Computed values

Within PBEsol, Ba1 K2 O7 Ta2 (I4/mmm, tetragonal) (4 GPa) is found to have a volume of 14 A^3/atom.
In4SeS3 (Cm) (-0.5% biaxial strain in the (100) plane) was studied in HSE06+D3(BJ), where its volume equals 26 A^3/atom.
Hf1 Mg1 O6 Y2 (R-3, rhombohedral) was studied in r2SCAN, where its volume equals 13 A^3/atom.
Within r2SCAN, Al8 La3 Sr1 (P3m1, trigonal) is found to have a volume of 23 A^3/atom.
Within revTPSS, Hf1 Mo2 Nb1 (Pm, monoclinic) is found to have a volume of 17 A^3/atom.
Within r2SCAN, CsLi2As (R-3m) is found to have a volume of 27 A^3/atom.
Within PET-OMAD-S (machine-learned potential), BiScS3 (P21/m) is found to have a volume of 25 A^3/atom.
Hf1 Mo3 Nb2 (Cmmm, orthorhombic) was studied in HSEsol, where its volume equals 17 A^3/atom.
Within MS1, Ag1 Cs1 O2 (C2/c, monoclinic) is found to have a volume of 25 A^3/atom.
AgPt (P4/nmm) was studied in SCAN, where its volume equals 16 A^3/atom.
Al3 Ni1 Ru2 (P4/mmm, tetragonal) was studied in HSE12s, where its volume equals 13 A^3/atom.
Within PBEsol, ordered Cr4Al0.5In0.5 (P-1, triclinic) (remark: not the ground state; doubtful: it relaxed to a cell whose proportions differ from the given one's by over 8%) is found to have a volume of 12 A^3/atom.
MnFeS2 (P-4m2) was studied in vdW-DF-cx, where its volume equals 16 A^3/atom.
Within r2SCAN, Al1 Ga1 In3 Sb5 (Imm2, orthorhombic) is found to have a volume of 33 A^3/atom.
Within vdW-DF-cx, 1T-TaS2 (P-3m1) is found to have a volume of 19 A^3/atom. As measured, TaS2 (Fmm2) has a volume of 35.06 Å³/atom (diffraction).
Within TM, Ge1 Mo2 (P-31m, trigonal) is found to have a volume of 18 A^3/atom.
Pd3 Pt1 (P-6m2, hexagonal) was studied in EAM (force field), where its volume equals 15 A^3/atom.
Within HSE12s, Ba3 Cd2 Mg3 Pd3 Zn1 (Cm, monoclinic) is found to have a volume of 28 A^3/atom.
Ag2 In2 S1 Se1 Te2 (P1, triclinic) was studied in r2SCAN, where its volume equals 30 A^3/atom.
Within PBEsol, rock-salt GeTe is found to have a volume of 26 A^3/atom. As measured, GeTe (Fm-3m) has a volume of 27.16 Å³/atom (diffraction).
Si2 Ti1 W1 (Imm2, orthorhombic) was studied in HISS, where its volume equals 14 A^3/atom.
Pt6InSi (P4/mmm) was studied in HSE06, where its volume equals 15 A^3/atom.
Within r2SCAN+D3(BJ)-ATM, Cd1 In2 Li2 Se6 Zn1 (P1, triclinic) is found to have a volume of 26 A^3/atom.
Al2 As1 In2 P1 Sb2 (Cm, monoclinic) (-0.5% axial strain in the [100] direction) was studied in PBEsol, where its volume equals 28 A^3/atom.
Within r2SCAN, Mg3BN3 (P63/mmc) (+1.6% biaxial strain in the (10-10) plane) is found to have a volume of 13 A^3/atom. When unstrained Mg3BN3 (P63/mmc) is measured, the volume is 12.46 Å³/atom (diffraction).
C1 Ca1 N2 (P6_3/mmc, hexagonal) was studied in AM05, where its volume equals 15 A^3/atom. In experiments on C1 Ca1 N2 (R-3m), the volume is 14.54 Å³/atom (diffraction).
Within r2SCAN, Ga3 N5 Ti2 (Imm2, orthorhombic) is found to have a volume of 12 A^3/atom.
B1 Ga2 P3 (P3m1, trigonal) was studied in PBEsol, where its volume equals 17 A^3/atom.
Within r2SCAN+SOC, Mo3 N4 Ta1 (P-3m1, trigonal) is found to have a volume of 10 A^3/atom.
Within PBEsol, Pt1 Te1 (P6_3/mmc, hexagonal) is found to have a volume of 21 A^3/atom. Experiment gives it a volume of 19.93 Å³/atom (diffraction).
Within HSEsol, Li2 S1 Se3 Tl2 (C2, monoclinic) is found to have a volume of 25 A^3/atom.
ordered Mg0.6Cd0.4O (C2/m, monoclinic) was studied in r2SCAN, where its volume equals 11 A^3/atom.